Comparing methods with experiment: volume

BaGd2PdO5 (P4/mbm)
- calculated, PBE+U: 14.64 Å³/atom
- calculated, SevenNet-0+D3(BJ) (machine-learned potential): 14.37 Å³/atom
- calculated, GGA-PBEsol: 13.92 Å³/atom
- calculated, GGA-PBE: 14.56 Å³/atom
- calculated, r²SCAN: 14.27 Å³/atom
- experiment: 14.25 Å³/atom (diffraction)

SrAu2O4 (I41/a)
- calculated, GGA-PBE: 14.53 Å³/atom
- calculated, revPBE: 14.96 Å³/atom
- calculated, GGA-PBEsol: 13.83 Å³/atom
- calculated, LDA: 13.39 Å³/atom
- calculated, HSEsol: 13.58 Å³/atom
- calculated, r²SCAN: 14.04 Å³/atom
- calculated, HSE: 14.03 Å³/atom
- calculated, PBE+D3: 14.5 Å³/atom
- experiment: 13.88 Å³/atom (diffraction)

C5H4ClNO2 (P21/c)
- calculated, r²SCAN+rVV10: 10.66 Å³/atom
- experiment: 11.56 Å³/atom (298 K, diffraction)
- experiment: 11.40 Å³/atom (293 K, diffraction)
- experiment: 11.13 Å³/atom (90 K, diffraction)

C5H10Cl2CuN4 (P-1)
- calculated, r²SCAN+rVV10: 10.7 Å³/atom
- experiment: 11.46 Å³/atom (293 K, diffraction)

SrB4O7 (Pmn21)
- calculated, LDA: 8.09 Å³/atom
- calculated, GGA-PBEsol: 8.35 Å³/atom
- calculated, optB88-vdW: 8.49 Å³/atom
- calculated, PBE0: 8.36 Å³/atom
- calculated, HSE: 8.37 Å³/atom
- calculated, r²SCAN+rVV10: 8.3 Å³/atom
- calculated, RPBE: 8.89 Å³/atom
- calculated, GGA-PBE: 8.62 Å³/atom
- experiment: 8.37 Å³/atom (diffraction)
- experiment: 8.37 Å³/atom (diffraction)
- experiment: 8.42 Å³/atom (diffraction)

K4Cu4OCl10 (C2/c)
- calculated, r²SCAN+U: 24.92 Å³/atom
- calculated, r²SCAN: 24.88 Å³/atom
- experiment: 24.91 Å³/atom (diffraction)

C6H12CaCoO12 (C2/c)
- calculated, r²SCAN+U+rVV10: 8.9 Å³/atom
- experiment: 9.33 Å³/atom (298 K, diffraction)

CoTe2 (Pnnm)
- calculated, LDA: 20.47 Å³/atom
- calculated, PET-MAD-S 1.6 (machine-learned potential): 21.84 Å³/atom
- calculated, PET-OMat-S (machine-learned potential): 21.99 Å³/atom
- calculated, GGA-PBEsol: 20.95 Å³/atom
- experiment: 21.60 Å³/atom (diffraction)

AgMo6Te6 (C2/m)
- calculated, r²SCAN+D4: 25.31 Å³/atom
- calculated, r²SCAN+rVV10: 25.08 Å³/atom
- calculated, GGA-PBE: 27.55 Å³/atom
- experiment: 24.63 Å³/atom (diffraction)

GaMo4Te4Se4 (F-43m)
- calculated, r²SCAN: 23.82 Å³/atom
- calculated, r²SCAN+rVV10: 23.4 Å³/atom
- calculated, SevenNet-0 (machine-learned potential): 24.08 Å³/atom
- calculated, MS1: 23.48 Å³/atom
- calculated, GGA-PBEsol: 22.84 Å³/atom
- calculated, GGA-PBE: 24.02 Å³/atom
- calculated, PET-OMat-S (machine-learned potential): 23.75 Å³/atom
- experiment: 23.03 Å³/atom (diffraction)

Ga2I3 (P21/c)
- calculated, r²SCAN+rVV10: 36.73 Å³/atom
- calculated, MACE-MPA-0 (machine-learned potential): 42.07 Å³/atom
- calculated, GGA-PBEsol: 36.3 Å³/atom
- calculated, HSE06+D3: 36.08 Å³/atom
- experiment: 37.40 Å³/atom (diffraction)

defect chalcopyrite ZnIn2Se4
- calculated, GGA-PBE: 28.38 Å³/atom
- calculated, HSE: 27.74 Å³/atom
- calculated, GGA-PBEsol: 26.46 Å³/atom
- calculated, PET-MAD-S 1.6+D3(BJ) (machine-learned potential): 26.74 Å³/atom
- calculated, LDA: 25.54 Å³/atom
- calculated, r²SCAN: 27.46 Å³/atom
- calculated, MACE-MPA-0 (machine-learned potential): 28.55 Å³/atom
- calculated, PBE+D3(BJ): 26.58 Å³/atom
- experiment: 26.60 Å³/atom (diffraction)

O3-LiCrO2
- calculated, r²SCANh: 8.64 Å³/atom
- calculated, r²SCAN: 8.67 Å³/atom
- calculated, SOGGA11: 8.552 Å³/atom
- calculated, GGA-PBEsol: 8.675 Å³/atom
- calculated, GGA-PBE: 8.81 Å³/atom
- calculated, r²SCAN+rVV10: 8.58 Å³/atom
- calculated, r²SCAN+U: 8.73 Å³/atom
- calculated, HSE: 8.68 Å³/atom
- experiment: 8.76 Å³/atom (diffraction)

C11H8O3 (P-1)
- calculated, r²SCAN+rVV10: 9.06 Å³/atom
- experiment: 9.92 Å³/atom (273 K, diffraction)

MoP3O9 (Cc)
- calculated, r²SCAN+U: 13.12 Å³/atom
- experiment: 12.89 Å³/atom (diffraction)

NH4Ti(C2O4)2·2H2O (P6422)
- calculated, r²SCAN+U+rVV10: 10.35 Å³/atom
- experiment: 10.45 Å³/atom (130 K, diffraction)
- experiment: 10.47 Å³/atom (298 K, diffraction)
- experiment: 10.49 Å³/atom (298 K, diffraction)